{"formula": "Cd₂Hg₂STe₃", "sg": "P3m1", "case": "(0001) biaxial strain, ε = -1%", "xc": "PBE0-1/3+SOC", "computed minimum direct energy gap [eV]": 1.011, "strain energy [meV/atom]": 1.611, "mean in-plane stress σ_∥ (positive = tensile) [GPa]": -0.809}
{"formula": "C₂N₂O₆S₂", "sg": "C2/c", "case": "at 6 gigapascals", "xc": "r²SCAN+D4+SOC", "computed minimum direct energy gap [eV]": 4.082}
{"formula": "CH₄N₂O", "sg": "Pnma", "case": "at 6 gigapascals", "xc": "r²SCAN+D3(BJ)", "computed minimum direct energy gap [eV]": 5.460}
{"formula": "ordered Si₀.₅Ge₀.₅C", "sg": "P3m1", "case": "at 2 gigapascals", "xc": "GFN1-xTB (tight binding)", "computed minimum direct energy gap [eV]": 3.373}
{"formula": "SrB₂PtO₆", "sg": "R3̄", "case": "(0001) biaxial strain, ε = -2.4%", "xc": "Hartree-Fock", "computed minimum direct energy gap [eV]": 13.84}
{"formula": "PbS₃", "sg": "P2₁/m", "case": "at 1.5 gigapascals", "xc": "QSGW", "remark": "doubtful", "computed minimum direct energy gap [eV]": 0.709, "median of the energy distribution of optical transitions [eV]": 2.685}
{"formula": "Sr₂PI", "sg": "R3̄m", "xc": "TASK", "computed minimum direct energy gap [eV]": 2.877}
{"formula": "SnHfSSe3", "sg": "Pm", "xc": "HSE12s", "computed minimum direct energy gap [eV]": 1.341}
{"formula": "C4H6O2S2", "sg": "P-1", "case": "at 3 GPa", "xc": "DD-r²SCANH", "computed minimum direct energy gap [eV]": 5.090}
{"formula": "Hg₃Zn₃Se₄Te₂", "sg": "P3m1", "case": "-1.5% [0001] uniaxial strain", "xc": "HSEsol", "computed minimum direct energy gap [eV]": 0.477}
{"formula": "Zr₂HfS₂Se₄", "sg": "P3m1", "case": "(0001) biaxial strain, ε = -0.75%", "xc": "vdW-DF-cx", "computed minimum direct energy gap [eV]": 0.941}
{"formula": "BAl6P2As5", "sg": "Imm2", "case": "+1% biaxial strain in the (001) plane, other dimensions held", "xc": "r²SCAN", "computed minimum direct energy gap [eV]": 0.975}
{"formula": "LiSb3O4F2", "sg": "Amm2", "xc": "HSE", "computed minimum direct energy gap [eV]": 3.723}
{"formula": "ZnTlN3O6", "sg": "R3", "xc": "DD-RSH-CAM", "computed minimum direct energy gap [eV]": 5.958}
{"formula": "Y₂O₂Te", "sg": "I4/mmm", "case": "(110) biaxial strain, ε_∥ = +2%, ε_⊥ = 0", "xc": "GGA-PBEsol", "computed minimum direct energy gap [eV]": 2.095}
{"formula": "Cs₂SnF₆", "sg": "Fm3̄m", "xc": "HSE", "computed minimum direct energy gap [eV]": 8.164}
{"formula": "CuCoSnSe₄", "sg": "Imma", "case": "same cell size and shape as CuCoSnS₄", "xc": "HSE12s", "computed minimum direct energy gap [eV]": 0.657}
{"formula": "SrO₂", "sg": "I4/mmm", "case": "at 12 gigapascals", "xc": "DD-RSH-CAM", "computed minimum direct energy gap [eV]": 6.466}
{"formula": "BaSiP₂O₈", "sg": "C2/m", "xc": "LDA", "computed minimum direct energy gap [eV]": 5.438}
{"formula": "ScBiSe₃", "sg": "P2₁/m", "xc": "HSE12", "computed minimum direct energy gap [eV]": 2.118}
{"formula": "Mg₂CuAlSe₄", "sg": "I4̄", "case": "at 6 gigapascals", "xc": "PBE0", "computed minimum direct energy gap [eV]": 3.787}
{"formula": "MgZn₆Se₅Te₂", "sg": "R3m", "xc": "r²SCAN", "computed minimum direct energy gap [eV]": 0.786}
{"formula": "RbO4Cl", "sg": "P42/nmc", "case": "on the lattice of CsO4Cl", "xc": "PBE0@PBE", "computed minimum direct energy gap [eV]": 8.049}
{"formula": "PbBi₂S₄", "sg": "Cmcm", "xc": "TPSS", "computed minimum direct energy gap [eV]": 1.165}
{"formula": "C₆H₁₆B₂Cl₄N₂", "sg": "P1̄", "case": "(001) biaxial strain, ε = +4.5%", "xc": "mTASK", "computed minimum direct energy gap [eV]": 8.507}
{"formula": "W₃Se₄STe", "sg": "Cm", "xc": "r²SCAN+rVV10", "computed minimum direct energy gap [eV]": 1.648}
{"formula": "SnBr₂", "sg": "Pnma", "case": "+3% strain along the [001] axis, no transverse cell relaxation", "experimental value": "unstrained SnBr2 (Pnma): band gap 3.4 eV (powder, 300 K, diffuse reflectance)", "xc": "HSE", "computed minimum direct energy gap [eV]": 3.188}
{"formula": "Rb₃SF", "sg": "Pm3̄m", "xc": "evGW@r²SCAN", "computed minimum direct energy gap [eV]": 4.839, "median of the energy distribution of optical transitions [eV]": 9.541}
{"formula": "C₈H₁₈N₂Te₄", "sg": "C2/m", "case": "at 2 gigapascals", "xc": "HSE06+D3(BJ)", "computed minimum direct energy gap [eV]": 1.010, "hole effective mass (harmonic mean over directions) [mₑ]": 3.011}
{"formula": "Ca₂Ga₂O₅", "sg": "Ima2", "case": "(001) biaxial strain, ε = -2%", "xc": "evGW0@r²SCAN", "computed minimum direct energy gap [eV]": 4.903}
{"formula": "MgS", "sg": "P6₃mc", "case": "initial structure: P63mc", "xc": "vdW-DF-cx", "computed minimum direct energy gap [eV]": 3.438}
{"formula": "ZnGeO₃", "sg": "Amm2", "xc": "GW (G0W0@HSE06)", "computed minimum direct energy gap [eV]": 4.530}